Simulation summary

We ran r2SCAN on CoNi3Si4 [R3] (+1% biaxial strain in the (0001) plane) and found that its calculated band gap is 0.00 eV.
When monoclinic Mo$_4$Se$_3$Te$_5$ [#6] (-3% biaxial strain in the (001) plane) is calculated with PBE+D2, the calculated band gap is 0.55 eV.
We ran HSEsol on hexagonal Gd2O3 [P-3m1] (remark: doubtful: the k-points may have missed a band edge, or a crossing of bands) and found that its calculated band gap is 5.46 eV. Experiment gives Gd2O3 (Ia-3) a band gap of 5.4 eV (at an unstated temperature).
When monoclinic HfSn$_2$S$_6$ [#12] (at 6 GPa) is calculated with HSE06@PBE, the calculated band gap is 0.80 eV.
We ran TASK on trigonal InAlN$_2$ [#156] (at 15 GPa) and found that its calculated band gap is 2.10 eV. As measured, Al0.5In0.5N (alloy, wurtzite, P63mc) has an optical gap of 2.56 eV (film, sputtered on sapphire, degenerate n-type 10^20-10^21 cm-3, Burstein-Moss shifted).
We ran PW91 on Y2TaNbO8 [C2] (+1.5% uniaxial strain along [010]) and found that its calculated band gap is 3.51 eV.
When trigonal MnFeCoNi [#156] (on the lattice of MnFePdNi) is calculated with PBEsol (remark: doubtful), the calculated band gap is 0.00 eV.
When TiSe [Pnma] (+2.4% uniaxial strain along [100]) is calculated with PBEsol, the calculated band gap is 0.00 eV.